First-principles data

We ran r2SCAN meta-GGA on ordered Cd0.5Hg0.5S [No. 122] (remark: without LO-TO splitting) and found that its maximum zone-center phonon frequency (no LO-TO splitting) is 283 cm^-1.
We ran rev-vdW-DF2 on NbTa2W3 [No. 164] and found that its DOS near E_F (about ±0.2 eV) is 0.750 states/eV per atom.
When mercury peroxide [No. 205] is calculated with BEEF-vdW, the DOS near E_F (about ±0.4 eV) is 0.357 states/eV per atom.
We ran r2SCAN meta-GGA on CHf2Sn MAX phase [No. 194] (+2.25% [1-100]/[0001] shear strain) and found that its ⟨d_NN⟩ is 2.459 Å, its min. Hf–1NN distance is 2.271 Å and its longest Hf–neighbour distance in the first coordination sphere is 2.290 Å.
When Al4As5B [No. 160] is calculated with LAK, the m_h* (harmonic average over directions) is 0.253 m_0.
When AgAlHfPd [No. 216] (at 10 GPa) is calculated with r2SCAN meta-GGA (remark: without LO-TO splitting), the maximum zone-center phonon frequency (no LO-TO splitting) is 257 cm^-1.
Experiment gives CsH (Fm-3m) a band gap of 4.4 eV (at zero pressure). When CsCl-type cesium hydride is calculated with HSE06 hybrid DFT, the calculated smallest direct gap is 3.666 eV.
In experiments on In2O3 (R-3c), the volume is 12.61 Å³/atom (diffraction). We ran MACE-MPA-0 (machine-learned potential) on indium oxide [No. 160] and found that its atomic volume is 14 Å3/atom.
When Cd4Hg2STe5 [No. 156] is calculated with Stillinger-Weber (force field), the incompressibility is 46 GPa.
We ran HSE06 hybrid DFT on yttrium bromide [No. 12] and found that its calculated smallest direct gap is 4.850 eV.
When Sc3TaO [Pm-3m] is calculated with r2SCAN meta-GGA, the atomic volume is 17 Å3/atom.
We ran HSE06 hybrid DFT on CoNi2Zn3 [No. 123] and found that its formation energy is -0.1 eV atom⁻¹.
We ran GGA-PBEsol on Br2Cl2CsOV [No. 5] and found that its atomic volume is 29 Å3/atom.
When Sn2TaV [No. 107] (at 3 GPa) is calculated with PET-OMAD-S (machine-learned potential), the atomic volume is 20 Å3/atom.
We ran PBEsol+DMFT on CoGeV [No. 194] (-2.4% (0001) biaxial strain) and found that its largest lasting magnetic moment of any d shell in the paramagnetic regime is 0.487 μ_B, its max. instantaneous d moment is 1.925 μ_B and its quasiparticle mass enhancement is 1.495.
We ran LAK on Br3Cl3STl2 [No. 42] and found that its formation energy is -0.7 eV atom⁻¹.